cesium indium iodide (CsIn4I5) in R-3m, no. 166 by WC => volume 41.7 Å³ per atom
Rb2TiWN4 in I-4 by WC => volume 18.3 Å³ per atom
As4Ga3In4P3 in R3m, no. 160, at a pressure of 4.5 GPa by PBEsol => volume 23.2 Å³ per atom
Nb-V-Mo compound NbVMo4 in P21/m, no. 11 by HSE06 => volume 15.3 Å³ per atom
Cl4Si in I-43m, no. 217 by SevenNet-l3i5+D3(BJ) (machine-learned potential) => volume 33.4 Å³ per atom
H2Mn2O3 in P-3m1, no. 164 by rev-vdW-DF2 (remark: not the ground state) => volume 9.7 Å³ per atom
Se5TeTl4 in I4/m, no. 87 by SevenNet-l3i5 (machine-learned potential) => volume 29.4 Å³ per atom
1T-PtS2, (10-10) biaxial strain, ε = +3% by PET-OMat-S+D3(BJ) (machine-learned potential) => volume 18.0 Å³ per atom; vs experiment: unstrained PtS2 (P-3m1): volume 18.26 Å³/atom (diffraction)
tantalum niobium carbide (TaNbC2) in P-6m2, no. 187, at a pressure of 10 GPa by r2SCAN => volume 10.8 Å³ per atom
TaRhAl5 in P4/mmm by rSCAN => volume 16.0 Å³ per atom
Fe-Co-Ni compound Fe5Co4Ni in P4/m, no. 83 by PBEsol => volume 11.0 Å³ per atom
CGe3Si2 in P3m1, no. 156, at a pressure of 4 GPa by r2SCAN => volume 17.5 Å³ per atom